Calculated properties

monoclinic GeHfN<sub>8</sub>Si<sub>4</sub> (space group Pm, monoclinic), uniaxial ε_[010] = +2.25%, ε<sub>⊥</sub> = 0; RPBE; calculated energy gap: 2.7 eV
trigonal C<sub>8</sub>Si<sub>7</sub>Sn (space group P3m1, trigonal); HSE06@PBE; calculated energy gap: 1.5 eV
alpha-Bi2Pd (space group C2/m), started as C2/m; DFT-PBE; calculated energy gap: 0.0 eV [expt.: band gap = 0 eV (a metal, no gap)]
monoclinic GeN<sub>4</sub>SiZn<sub>2</sub> (space group Pc, monoclinic), +2% [001] uniaxial strain; HSE06@PBE; calculated energy gap: 4.1 eV
trigonal S<sub>7</sub>SeW<sub>4</sub> (space group P3m1, trigonal); optB88-vdW; calculated energy gap: 0.8 eV
cubic silicon diselenide (SiSe<sub>2</sub>) (space group Pa-3, cubic); DFT-HSE06; calculated energy gap: 0.0 eV [expt.: SiSe2 (phase not stated): band gap = 2.4 eV]
rutile hafnia, under 3 GPa; HSE06@PBE; calculated energy gap: 5.8 eV [expt.: HfO2 (monoclinic, P21/c) at ambient pressure: band gap = 5.7 eV]
Y2InN3 (space group Immm); PBE0@PBE; calculated energy gap: 3.1 eV
WC-type tungsten mononitride, under biaxial strain of -2.25% in the (0001) plane, other dimensions fixed; DFT-PBEsol; calculated energy gap: 0.0 eV
rhombohedral Al<sub>2</sub>Ga<sub>2</sub>LuO<sub>12</sub>Sc<sub>3</sub> (space group R3, rhombohedral), +2.4% [0001] uniaxial strain; DFT-PBE; calculated energy gap: 4.1 eV
tetragonal Fe<sub>2</sub>SeTe (space group P4/nmm, tetragonal), uniaxial ε_[110] = +3%, ε<sub>⊥</sub> = 0; PBE+D3(BJ); calculated energy gap: 0.0 eV
zinc-blende cadmium selenide, under 8 GPa; DFT-PBE; calculated energy gap: 0.8 eV [expt.: CdSe (zincblende, F-43m) at ambient pressure: band gap = 1.7 eV (300 K)]